Simulation summary

| Formula | Space group | System | Theory | Volume [Å³/atom] | experiment |
|---|---|---|---|---|---|
| Ti-Ir compound Ti5Ir3 | P4/mmm | - | r²SCAN | 15 | - |
| lutetium zinc gallium oxide LuZnGaO4 | P2/m | - | r²SCAN | 12 | - |
| Al2SiTe | I-42d | - | HSE | 26 | - |
| Li5SbO5 | C2/c | - | r²SCAN | 10 | Li5SbO5 (C2/m): volume = 9.64 Å³/atom (diffraction) |
| Ga4GeSb2Se | I-42m | - | r2SCAN+rVV10 | 26 | - |
| Cd2OS | Pna2_1 | - | HSE | 20 | - |
| C2F6 | C2/m | - | rev-vdW-DF2 | 13 | - |
| La-Cu compound LaCu2 | P6/mmm | - | r²SCAN | 21 | volume = 20.81 Å³/atom (diffraction) |
| silver telluride Ag5Te4 | I4/m | - | r2SCAN+rVV10 | 24 | - |
| La4ZrON4 | R-3m | no spin | r²SCAN | 17 | - |
| Al2Si4O10(O2) | P-1 | - | r2SCAN+rVV10 | 12 | - |
| D03 Fe3Ge | - | - | r²SCAN | 12 | Fe3Ge (P63/mmc): volume = 12.21 Å³/atom (diffraction) |
| yttrium iridium oxide Y5Ir2O12 | C2/m | - | r²SCAN | 13 | - |
| CaLa2Ru6P6 | Immm | - | r²SCAN | 17 | - |
| L21 Co2ZrSn | - | - | r²SCAN | 15 | volume = 15.13 Å³/atom (diffraction) |
| HfSiO4 | I41/amd | - | r2SCAN+rVV10 | 11 | volume = 10.73 Å³/atom (diffraction) |
| Ti6TlBi | Pm-3 | - | r²SCAN | 19 | - |
| ThMo2Si2C | P4/mmm | - | r²SCAN | 16 | - |
| Fe10GaB3 | Fm-3m | - | r²SCAN | 11 | - |
| Sc4Hf3O12 | P-1 | - | r²SCAN | 12 | - |
| Cd4Ga2O7 | P63/mmc | - | r²SCAN | 14 | - |
| scandium titanium nitride Sc3Ti2N4 | C2/m | - | r²SCAN | 12 | - |
| Ca2DyTaO6 | P21/c | - | r2SCANh | 13 | - |
| scandium cobalt telluride Sc7Co2Te2 | Imm2 | - | r²SCAN | 21 | - |